First-principles data

trigonal LaYO3 (lanthanum yttrium oxide) in P3m1, ε = +2% along [0001], all other strain components zero | PBEsol | calculated bandgap energy: 3.79 eV
AlB2-type chromium diboride in P6/mmm, under 8 GPa pressure | PBE | calculated bandgap energy: 0.00 eV [measured: CrB2 (P6/mmm) at ambient pressure: band gap = 0 eV (a metal, no gap)]
orthorhombic Ga2Zn3Au3 in Amm2 | LDA | calculated bandgap energy: 0.00 eV
NbW2ReS8 in Pmm2 | LDA | calculated direct band gap: 1.274 eV